First-principles data

Formula & Symmetry & Case & Theory & Remark & E_vac − E_CBM [eV] & observed \\
\hline
AuTlBr4 & C2/m & sheet, 2 layers & DFT (LDA) & - & 5.8 & - \\
Lu2Ge2O7 & C2/m & (110) surface, 10.7 Å film & vdW-DF2 & - & 3.6 & - \\
Bi2CaO4(001) slab & C2/m, No. 12 & 12.2 Å film & DFT (PBEsol) & - & 3.6 & - \\
ZnCuAs(11-20) slab & P63mc, No. 186 & 4.1 Å film & hybrid DFT (HSE06) & - & 5.6 & - \\
PdRb2O2(010) slab & Cmc21, No. 36 & 22.3 Å film & MS1 & - & 1.3 & - \\
CdS & R3m & (11-20) surface, 6.2 Å film & DFT (LDA) & - & 4.3 & CdS (P63mc): electron affinity = 4.8 eV (single crystal, photoemission) \\
Hg2CdS3(100) slab & I-4m2, No. 119 & 4.1 Å film & HISS+SOC & - & 3.8 & - \\
ZrICl & C2/m, No. 12 & two-dimensional structure, 2 layers & revTPSS & - & 3.5 & - \\
Pt4S2Se3Te3 & - & two-dimensional structure & HSE06+D3(BJ) & doubtful & 4.0 & - \\
SnPbK2As2(11-20) slab & P3m1, No. 156 & 6.3 Å film & TM & - & 2.7 & - \\
CaSrI4 & P2/m, No. 10 & two-dimensional structure, 1 layer & HSE06+D3 & - & 2.4 & - \\
AlIn2PAs2(100) slab & I-4m2, No. 119 & 4.2 Å film & TPSS & - & 3.5 & - \\
Hg2MgTe3(010) slab & Cc, No. 9 & 20.6 Å film & MS-B86bl & - & 4.2 & - \\
CuMgAs(11-20) slab & P3m1, No. 156 & 4.1 Å film & r²SCAN+D3(BJ)-ATM & - & 3.8 & - \\
NbAl2KO6(001) slab & C2/c, No. 15 & 8.5 Å film & hybrid DFT (HSE06) & - & 2.8 & - \\
PbB2Se4(100) slab & I422, No. 97 & 11.1 Å film & HISS+SOC & - & 4.6 & - \\
alpha-TeVO4(001) slab & P21/c, No. 14 & 6.0 Å film & r²SCAN+rVV10 & - & 3.9 & - \\
PrAlH6 & R-3m & (11-20) surface, 9.4 Å film & hybrid DFT (HSE06) & - & 3.1 & - \\
TlCaI3 & - & substitutional Cd impurity at the Tl site in a sheet, 1 in 6 & DFT (LDA) & doubtful & 4.3 & - \\
Al4GaP2Sb3(010) slab & Cm, No. 8 & 4.2 Å film & rev-vdW-DF2 & - & 3.8 & - \\
TlOCl & Pmmn & sheet, 3 layers & vdW-DF3-opt2 & - & 6.7 & - \\
TiWSi2C4(11-20) slab & P3m1, No. 156 & 6.3 Å film & DFT (r2SCAN) & - & 4.1 & - \\
Ga6PAs5 & C2 & (100) surface, 17.9 Å film & DFT (LDA) & - & 4.2 & - \\
MgCs2Cl4(100) slab & I4/mmm, No. 139 & 10.1 Å film & DFT (LDA) & - & 1.3 & - \\
CdCu2GeS3Se(010) slab & Cm, No. 8 & 11.7 Å film & DFT (r2SCAN) & - & 4.5 & - \\
Cs2AgCl & Cmcm & (001) surface, 4.9 Å film & DFT (PBEsol) & - & 1.8 & - \\
SrH4N2(110) slab & I41/amd, No. 141 & 9.6 Å film & DFT (r2SCAN) & - & 1.5 & - \\
BiSb3Te6 & - & (010) slab, about 8 Å thick (on the ordered crystal's own axes) & HISS & - & 4.2 & - \\
ScLuS2Br2 & - & two-dimensional structure & N12-SX & doubtful & 3.9 & - \\
RhGeTe(100) slab & Pbca, No. 61 & 9.5 Å film & r²SCAN+D3(BJ) & - & 4.8 & - \\
HfTi2SiO8 & Cmm2 & (100) surface, 9.6 Å film & DFT (LDA) & - & 6.3 & - \\
RhCoF6(11-20) slab & R-3, No. 148 & 7.4 Å film & r²SCAN+rVV10 & - & 7.5 & - \\